Calculated properties

ScCu2GaO4 in P-3m1, neutral Ga vacancy, 32-atom cell / r²SCAN / net spin magnetization integrated over the cell 3 μB / largest atomic spin magnetic moment 0.234 μB
HfZr₃N₄ in Imm2 / r²SCAN / atomic volume 11.9 Å3/atom
Cd2SnO4, (010) film, about 10 Å thick, with Mg for the outermost Cd / HSE / theoretical minimum vertical band gap 2.834 eV
NbS₂ in P6₃/mmc, neutral Vac_Nb defect, 24-atom host supercell / optB86b-vdW / density of states within about 0.4 eV of the Fermi energy 0.611 states/eV per atom
SnO₂ in P3₁21 / GGA-PBEsol / length of lattice vector a 5.236 angstrom / lattice constant c 6.248 angstrom / D_calc 5.062 g/cm3 / average nearest-neighbor distance 1.951 angstrom / minimum distance between any two atoms 1.951 angstrom; vs measured: SnO2 (P42/mnm): density = 6.99 g/cm³
Pt₅TlSi in P4/mmm, +2.25% biaxial strain in the (001) plane, indexed on the ordered cell / DFT-LDA (remark: doubtful) / density of states within about 0.4 eV of the Fermi energy 0.462 states/eV per atom
MnS, (001) slab, ≈12-Å-thick layer / GGA-PBE (remark: not the ground state) / density of states within about 0.2 eV of the Fermi energy 0.606 states/eV per atom / spin polarisation of the electronic states near the Fermi level -22.23 % / largest atomic spin magnetic moment 3.954 μB
(112̄0) wurtzite AlN surface, slab thickness = 6.3 Å / PET-OMAD-S (machine-learned potential) / E_surf 2.34 J/m2
Sc2O3 in R-3c / MS2 / theoretical band gap 4.72 eV; vs measured: Sc2O3 (Ia-3): optical gap = 5.65 eV (polycrystal, Tauc analysis of the UV absorption edge)
(110) Na₂BrF surface in P4/mmm, slab thickness = 5.6 Å / GGA-PBE / average nearest-neighbor distance 2.489 angstrom / slab thickness between the outermost nuclei 3.575 angstrom / minimum distance between any two atoms 2.178 angstrom
W₂GeSi₃ in Amm2 / PET-OMAD-S (machine-learned potential) / lowest ω_opt(Γ) (< 0 if imaginary) 145.3 cm^-1
MoTe₄Br in P1̄, atomically thin sheet, 1L nanosheet / HSE / theoretical band gap 1.62 eV
AuZn in P63/mmc, (11-20) surface, 8.1 Å film / GGA-PBE / work function φ 4.29 eV
HfSnSiGeO₈ in Cm / DFT-LDA / theoretical band gap 2.17 eV
(100) SiGeN₂O surface in P2₁, slab thickness = 9.7 Å / GGA-PBE / E_surf 1.58 J/m2
V₄Zn₅ in I4/mmm, In_Zn defect (8-fold site), 20% In doping / DFT-LDA (remark: doubtful: the average over energy may be far from the value at the Fermi level itself, and can even change the other way) / density of states within about 0.4 eV of the Fermi energy 0.613 states/eV per atom
NiSi, (001) slab, roughly 8 Å in thickness, outermost Ni sites occupied by Pd / GGA-PBEsol / density of states within about 0.2 eV of the Fermi energy 0.412 states/eV per atom
ScAuGe in P63mc, neutral Ge vacancy, 36-atom cell, from the pure elements / GGA-PBE / E_f 2.06 eV
TiNiSi2, (100) film, about 8 Å thick (on the ordered crystal's own axes), with Hf for the outermost Ti / rSCAN / work function φ 4.20 eV
H2CoO2 in C2/m, neutral H vacancy, 30-atom cell / rVV10 / net spin magnetization integrated over the cell 3 μB / largest atomic spin magnetic moment 2.594 μB
(001) rocksalt ScN surface in Fm3̄m, slab thickness = 11.3 Å / GGA-PBE / ionization potential (IP) 3.56 eV
LaYScAlO₆ in R3, Ba_La defect, substitution level 1/4 / GGA-PBE / length of lattice vector a 5.581 angstrom / lattice constant c 13.54 angstrom / average nearest-neighbor distance at the 3-coordinate dopant site 2.540 angstrom / change in cell volume per atom 1.092 %
BaSrZrSnO₆ in F4̄3m / HSE / theoretical band gap 6.31 eV
SiMo4Ge7 in Pm / GGA-PBE / density of states within about 0.4 eV of the Fermi energy 0.139 states/eV per atom